First-principles data

Formula	Space group	Case	measured	Theory	Calculated direct band gap [eV]
β-silicon nitride	P63/m, No. 176	+0.75% [0001] uniaxial strain	unstrained Si3N4 (c (cubic), Fd-3m): band gap 4.8 eV	AM05	4.251
ordered Cd0.75Hg0.25S0.75Se0.25	P3m1, No. 156	[1-100], [11-20] shear strain component = +3.6%	-	DFT-HSE06	0.620
trigonal indium(III) sulfide	P-3m1, No. 164	(0001)-plane biaxial strain: +2%	unstrained In2S3 (β, I41/amd): smallest direct gap 2.0 eV (300 K, optical)	HSE06@PBE	1.809
ordered Hg0.5Mg0.5Se0.5Te0.5	Pmm2, No. 25	-	-	HSEsol	1.020
Mg4As2O9	P-3c1, No. 165	cell parameters taken from Mg4Ta2O9	-	DFT-HSE06	4.250
K5AgS3	P-62m, No. 189	(0001) in-plane biaxial strain of +3%, no out-of-plane cell relaxation	-	HSE06@PBE	2.077
ordered W0.5Mo0.5S2	Pm, No. 6	-	W0.5Mo0.5S2 (alloy, P63/mmc): smallest direct gap 1.85 eV (photoluminescence)	HSE06@PBE	2.093
SnZnO2	P4mm, No. 99	-	-	DFT-r2SCAN	2.060